Computed values

Pd3Ni3Ge2Si [P-62m]; PBEsol; ΔEf: -0.57 eV per atom
Re2Te12Zr13 [No. 79], middle pair; r2SCAN; minimum Re–Re separation: 4.516 Å
AgAuNa2Te2 [No. 187], (11-20) slab, 9.3 Å film; rMGGAC; IP: 5.65 eV
In2Al4AsPSb4 [Cm]; HSE06; volume per atom: 28.4 Å^3/atom
Bi2NaO6Sc [No. 146], Te_Bi (site 1 of 2), 25% Te; TASK (remark: doubtful); total spin moment per cell: 0.998 μ_B; largest local spin magnetic moment μ_spin: 0.173 μ_B
GeMgMn [No. 129]; r2SCAN; D(E) averaged from about 0.2 eV below to about 0.2 eV above EF: 0.510 states/eV per atom; spin polarization around the Fermi energy: -12.85 %; largest local spin magnetic moment μ_spin: 2.777 μ_B; vs observed: ordered moment = 2.9 μB (powder, for Mn, 2 K, neutron diffraction)
BaIn2Te4 [No. 97]; HSE06; lattice parameter along the a axis: 8.667 Å; lattice parameter c: 7.146 Å
Ruddlesden-Popper Ba2O4Zr, (100) slab, 10.4 Å film; PBEsol; IP: 3.83 eV
tetragonal Ru2Si3 [No. 116]; PET-MAD-S 1.6 (machine-learned potential); ΔEf: -0.60 eV per atom
ScTi2PtN [I4/mcm], (100) surface, 8.5 Å film; optB88-vdW; E_vac − EF: 3.11 eV
Cd4MgSe2Te3 [No. 8]; r2SCAN; conduction-band effective mass: 0.12 m0
MgCdZn2O4 [Pm], N substituting for O (next to 2 Cd, 1 Mg and 1 Zn), 6.25% N; r2SCAN; lattice parameter along the a axis: 5.359 Å; b-axis lattice constant: 3.286 Å; lattice parameter c: 5.870 Å; average bond length at the dopant site (4 nearest neighbors): 2.076 Å; atomic volume change ΔΩ/Ω0: 0.277 %